Calculated properties

## Cs2GeCl5Br (I4mm), +0.8% uniaxial strain along [110]
DFT-HSE06 results
theoretical min. direct gap: 3.228 eV

## tetragonal Ta8AlGaGe2 (#89)
optB88-vdW results
remark: doubtful: it includes the strain energy of another functional's geometry
mixing enthalpy with respect to I422 Ta4AlGe and I422 Ta4GaGe: 0.183 meV atom⁻¹

## trigonal NbTi2C2N (#156), at the lattice parameters of HfTi2C2N
vdW-DF3-opt2 results
electronic density of states near the Fermi level (within about 0.2 eV): 0.352 states/eV per atom

## monoclinic Ca2La2AlGa3Si4 (#8)
DFT-PBEsol results
atomic volume: 21 Å3/atom

## tetragonal Y4InZn (#123)
SevenNet-0 (machine-learned potential) results
ΔE_f: -0.3 eV per atom

## tetragonal Cs2MgH4 (#139), uniaxially strained by -0.8% along [100]
SevenNet-l3i5+D3(BJ) (machine-learned potential) results
atomic volume: 19 Å3/atom
observed: unstrained Cs2MgH4 (Pnma): volume = 23.59 Å³/atom (diffraction)

## ZrNbCN (P21/m)
r2SCAN+D3(BJ)-ATM results
ΔE_f: -1.3 eV per atom

## tetragonal Sr2Ca2SbBiO (#107), uniaxially strained by +2% along [001]
r2SCAN+D4+SOC results
strain energy E_s: 2.466 meV atom⁻¹
uniaxial stress σ (positive in tension): 1.363 GPa

## Ni2Sn3 (P-3m1), on the lattice of Ni2In3
DFT-PBEsol results
frequency of the lowest Γ-point optical mode (negative values denote imaginary frequencies): 68.90 cm^-1
ab-plane electron-phonon resistivity at 300 K: 33.57 μΩ cm
c-axis ρ_e-ph at 300 K: 27.53 μΩ cm
dimensionless electron–phonon coupling λ_el-ph: 0.764
electron MFP at 300 K: 3.684 nm

## orthorhombic In3Al2P2As3 (#44), +1.5% shear, axes [100] and [001]
DFT-HSE06 results
remark: without LO-TO splitting
highest phonon wavenumber at q = 0 (without LO–TO splitting): 402 cm^-1

## trigonal SnVSe2Te2 (#156)
DFT-HSE06 results
theoretical band-gap energy: 0.0 eV

## cubic TiAgZn2 (#225)
DFT-HSE06 results
ΔE_f: 0.0 eV per atom

## rhombohedral Mg2Zn3STe4 (#160)
HISS results
theoretical band-gap energy: 2.0 eV

## monoclinic Al5Ga (#5)
PET-OMAD-S (machine-learned potential) results
highest zone-center phonon frequency of the computed cell: 417.7 cm^-1

## InAlP2 (P3m1), at 4 GPa
DFT-r2SCAN results
atomic volume: 22 Å3/atom

## tetragonal BeHg2MgTe4 (#82)
MACE-MPA-0 (machine-learned potential) results
remark: without LO-TO splitting
highest phonon wavenumber at q = 0 (without LO–TO splitting): 434 cm^-1

## CaTiPt2Sn (I-4m2)
DFT-HSE06 results
frequency of the lowest Γ-point optical mode (negative values denote imaginary frequencies): 74.80 cm^-1

## monoclinic RhCo3Pt2 (#10)
DFT-PBEsol results
electronic density of states near the Fermi level (within about 0.2 eV): 1.302 states/eV per atom
spin polarisation in the vicinity of the Fermi level: -39.29 %
Voigt–Reuss–Hill shear modulus: 122.7 GPa
E_Hill: 315.4 GPa
highest spin moment of any atom: 1.833 μB
Poisson's ratio from the Hill-averaged bulk and shear moduli: 0.285

## AgHg2InTe4 (I-42m)
DFT-PBEsol results
atomic volume: 34 Å3/atom

## B2CSe (I-42d)
DFT (LDA) results
m_e*: 0.32 m_e

## Pb2SnGeAs4 (I-4)
PET-MAD-S 1.6 (machine-learned potential) results
remark: without LO-TO splitting
highest phonon wavenumber at q = 0 (without LO–TO splitting): 252 cm^-1

## trigonal Ga7AlN5As3 (#156), (0001) biaxial strain, ε = -1.5%
DFT-PBEsol results
relative change in the (0001) interplanar spacing: 0.832 %

## beta-strontium cyanamide (#166), +3.6% shear, axes [11-20] and [0001]
DFT-HSE06 results
theoretical min. direct gap: 5.372 eV
strain energy E_s: 0.418 meV atom⁻¹
shear stress τ: 0.299 GPa

## tetragonal In2AlGaTe4 (#121)
DFT (LDA) results
remark: without LO-TO splitting
highest phonon wavenumber at q = 0 (without LO–TO splitting): 309 cm^-1

## hexagonal SnFe3Ge2 (#191)
DFT-HSE06 results
atomic volume: 17 Å3/atom

## KSmSe2 (R-3m)
DFT-PBEsol results
unit cell dimension a: 4.271 Å
unit cell dimension c: 22.45 Å
mass density: 4.880 g/cc
mean distance to the closest neighbouring atom: 3.009 Å
minimum distance from Sm to its nearest neighbors: 2.911 Å
longest Sm–neighbour distance in the first coordination sphere: 2.911 Å

## tetragonal Rh2Ni4AlGe5 (#139)
DFT-r2SCAN results
remark: without LO-TO splitting
highest phonon wavenumber at q = 0 (without LO–TO splitting): 308 cm^-1

## trigonal CaMg2P2 (#164), uniaxially strained by -1.2% along [0001]
DFT-r2SCAN results
atomic volume: 21 Å3/atom

## tetragonal ZnGa2SiAs4 (#121), (100) biaxial strain, ε = -1%
DFT-PBEsol results
remark: without LO-TO splitting
highest phonon wavenumber at q = 0 (without LO–TO splitting): 385 cm^-1

## θ-Al2O3 (C2/m), +2% biaxial strain in the (001) plane
DFT-r2SCAN results
longest Al–neighbour distance in the first coordination sphere: 2.028 Å
relative change in the (001) interplanar spacing: -0.904 %

## Zn5Ag (P4/mmm)
DFT-HSE06 results
electronic density of states near the Fermi level (within about 0.2 eV): 0.229 states/eV per atom

## orthorhombic cadmium hafnate (#63)
DD-r2SCANH results
theoretical band-gap energy: 5.0 eV